First-principles data

* In2CO (R-3m): r2SCAN V/N 14.8 A^3/atom
* post-perovskite calcium stannate, -2% uniaxial strain along [100]: r2SCAN V/N 12.0 A^3/atom; vs lab value: unstrained CaSnO3 (Pm-3m): volume = 10.97 Å³/atom (diffraction)
* BaPdGe3 (I4mm, tetragonal), at 1 GPa: r2SCAN V/N 21.5 A^3/atom
* ZnRh2In (Fm-3m, cubic): r2SCAN V/N 14.9 A^3/atom